Calculated properties

compound & symmetry & system & observed & theory & remark & result \\
\hline
MoSSe & P$\bar{6}$m2 & +2% (0001) biaxial strain & - & GFN1-xTB (tight binding) & doubtful: it relaxed to a cell whose proportions differ from the given one's by over 8% & volume 19.6 Å³/atom \\
TiO2 & C2/c & - & TiO2 (P42/mnm): volume 10.41 Å³/atom (diffraction) & rigid-ion Morse (force field) & - & volume 15.9 Å³/atom \\
GeSiO4 & Pmn21 & +2.4% biaxial strain in the (001) plane & - & DFT-PBEsol & - & longest distance from Ge to its first shell of neighbours 1.950 Å; strain normal to the (001) plane -2.284 % \\
Mo4AlS8 & F-43m & at 4.5 GPa & - & DFT-r2SCAN & - & net magnetic moment 0.08 μB/atom \\
intermetallic CuCd & Pm$\bar{3}$m & - & - & AM05 & - & calculated band gap 0.00 eV \\
intermetallic RuRh & C2 & -0.5% (010) biaxial strain & - & DFT-r2SCAN & - & volume 13.6 Å³/atom \\
Rb2Bi3 & Fmmm & - & - & DFT-PBE & without LO-TO splitting & highest zone-center phonon frequency 120 cm-1 \\
BiVO$_{4}$ (BVO) & Cmmm & at the lattice parameters of BiNbO$_{4}$ & - & DFT-PBE & - & calculated smallest direct gap 0.248 eV \\
beta-PdZn & P4/mmm & - & - & PET-OMAD-S (machine-learned potential) & - & bulk modulus 153 GPa \\
wurtzite boron phosphide & - & - & BP (zincblende, F-43m): electron mass 0.67 m_e (300 K) & TASK & - & mean electron effective mass 0.32 m_e \\
10H-zinc sulphide & P6$_{3}$mc & (10$\bar{1}$0) in-plane biaxial strain of +1.6%, no out-of-plane cell relaxation & - & DFT-PBEsol & - & energy relative to the unstrained cell 4.774 meV/atom; mean in-plane stress, positive in tension 2.661 GPa \\
In$_{4}$S$_{3}$Se$_{3}$ & P2/m & - & - & PBE+D3(BJ) & - & volume 24.1 Å³/atom \\
Sc$_{4}$GeAlC$_{2}$ & P$\bar{6}$m2 & [0001] axis strained uniaxially by +1.5% & - & DFT-PBEsol & - & density of states within about 0.2 eV of the Fermi level 0.463 states/eV per atom \\
cubic cesium lead tribromide & - & [110] axis strained uniaxially by -1.5% & unstrained CsPbBr3 (Pnma): hole mass 0.26 m_e (angle-resolved photoelectron spectroscopy) & DFT-PBEsol & - & hole mass (harmonic mean over directions) 0.132 m_e; energy relative to the unstrained cell 0.423 meV/atom; uniaxial stress, positive in tension -0.214 GPa \\
Bi$_{3}$SbTe$_{6}$ & - & atomically thin sheet & - & DFT-HSE06 & - & calculated smallest direct gap 1.546 eV \\
BePbSTe & R3m & +2.4% uniaxial strain along [11-20] & - & r2SCAN+rVV10 & doubtful & density of states within about 0.2 eV of the Fermi level 0.254 states/eV per atom \\